Computed values

[DFT-PBE] HgSbAsO6 in P312: volume = 13.0 Å³/atom
[hybrid DFT (HSE06)] GaAl4P4As in Cm, neutral Al vacancy (site 4 of 4), 30-atom cell: calculated widest gap near the Fermi level = 1.133 eV, calculated gap between filled and empty levels = 0.151 eV, net spin moment of the cell = 3 μB, largest spin moment on one atom = 0.304 μB
[DFT-PBE] cotunnite (PbCl2) in Pnma, (010) surface, 9.0 Å film (remark: doubtful: it includes the strain energy of another functional's geometry): surface energy = 0.03 J/m2
[HSEsol] Cs2Ni3Se4 in Fmmm: calculated band gap = 1.95 eV
[DFT-PBEsol] CdZnTe2 in P-4m2, Ga substituting for Cd, 1 in 8 (remark: doubtful): net spin moment of the cell = 0.383 μB, largest spin moment on one atom = 0.084 μB
[SevenNet-l3i5 (machine-learned potential)] α-PbO in P4/nmm (remark: doubtful: it includes the strain energy of another functional's geometry): formation energy = -1.12 eV/atom [experiment: formation enthalpy = -217.3 kJ/mol (litharge, 298 K)]
[rVV10] ReFe3 in P6_3/mmc, substitutional Cd on the Re site, doped with 16.7% cadmium: density of states within about 0.4 eV of the Fermi level = 1.214 states/eV per atom, spin polarisation near the Fermi level = -13.40 %, net spin moment of the cell = 8.794 μB, largest spin moment on one atom = 1.009 μB
[DFT-PBEsol] ordered MgSn0.25Ge0.25Si0.5N2 in P1: shear modulus (Hill average) = 84.88 GPa, Young's modulus (Hill average) = 215.7 GPa, highest zone-centre vibration of the computed cell = 872.6 cm⁻¹, energy of mixing from Mg2GeSiN4 and Mg2SnSiN4 in the P21 structure = 4.992 meV/atom, Poisson's ratio (Hill average) = 0.271, longitudinal speed of sound in a polycrystal = 8.156 km/s
[PBEsol+D3(BJ)] SiO2, (100) film, approximately 8 Å thick, with S on the outermost O sites: electron affinity = 3.77 eV
[DFT-PBE] (100)-oriented NbTiO4 surface in I-4m2, 5.9 Å slab: magnetic moment = 0.04 μB/atom
[DFT-PBEsol] ordered PtCd0.5Zn0.5, (110) film, approximately 8 Å thick, with Li on the outermost Cd sites: mean distance to the nearest neighbour = 2.600 Å, height between the outermost atoms = 6.420 Å, distance from a replaced site to the nearest atom of the rest of the film = 2.882 Å
[DFT (LDA)] MgGe2Br6 in P-3m1, substitutional Sb on the Ge site, on 1 of 8 sublattice sites (remark: doubtful: the moment doesn't fit the electron count, so bands are partly filled on this k-mesh): net spin moment of the cell = 0.563 μB, largest spin moment on one atom = 0.161 μB
[MACE-MPA-0 (machine-learned potential)] hexagonal Ta5Si3, neutral vacancy on the Si sublattice, tantalum-rich, 32 atoms/cell: formation energy = 1.74 eV
[LAK] (100)-oriented γ-P3N5 surface in Imm2, 6.5 Å slab: work function = 6.80 eV
[revPBE] ordered Mg0.5Zn0.5S0.75Se0.25 in P3m1 (remark: doubtful: it includes the strain energy of another functional's geometry): formation energy = -1.03 eV/atom
[DFT-PBE] MoReSe4 in Cm, sheet, 2L: work function = 4.11 eV
[HSE06@PBE] CsCdBr3 in P63/mmc, (10-10) surface, 20.5 Å film: calculated smallest direct gap = 4.060 eV [experiment: bulk CsCdBr3 (P63/mmc): optical gap = 4.1 eV (experimental value quoted from earlier work)]
[DFT (LDA)] (010)-oriented ordered W0.5Mo0.5Ge0.5Si1.5 surface in Amm2, 4.6 Å slab (remark: doubtful: it includes the strain energy of another functional's geometry): surface energy = 2.42 J/m2
[DFT (r2SCAN)] CrCoS2Br2, sheet: largest spin moment on one atom = 2.983 μB
[DFT-PBEsol] ThCr2Si2-type SrCo2P2 in I4/mmm: magnetic moment = 0.12 μB/atom
[r2SCAN+D3(BJ)] 1T-SnSSe, sheet, 1-layer slab: formation energy = -0.42 eV/atom
[hybrid DFT (HSE06)] MgBr2, sheet: electron affinity = 2.07 eV
[DFT-PBEsol] (110)-oriented NbTe4 surface in P4/mcc, 18.4 Å slab: surface energy = 0.28 J/m2
[DFT (LDA)] YLuCl6 in C2: calculated band gap = 4.45 eV
[DFT (LDA)] In2SeS in R3m, sheet, 3 layers (remark: doubtful): ionization potential = 5.97 eV
[DFT (r2SCAN)] (110)-oriented SnSe2 surface in I-42d, 17.8 Å slab: electron affinity = 4.82 eV [experiment: SnSe2 (P-3m1): electron affinity = 5.18 eV (n-type)]
[PBE+D3(BJ)] InS in P63/mmc, sheet, 4 layers: ionization potential = 5.92 eV
[hybrid DFT (HSE06)] (110)-oriented rocksalt BaTe surface in Fm-3m, 9.8 Å slab: calculated smallest direct gap = 2.505 eV
[DFT-PBEsol] Ti2CN in P4/mmm, (110) surface, 6.4 Å film: density of states within about 0.2 eV of the Fermi level = 0.309 states/eV per atom
[DFT (r2SCAN)] (110)-oriented B1 LiCl surface, 19.7 Å slab: surface energy = 0.39 J/m2
[DFT-PBEsol] (110)-oriented MnFe2Co surface in P4mm, 5.9 Å slab: work function = 4.89 eV
[r2SCAN+D3(BJ)] AgCd in Pm-3m, (110) surface, 9.4 Å film: work function = 4.34 eV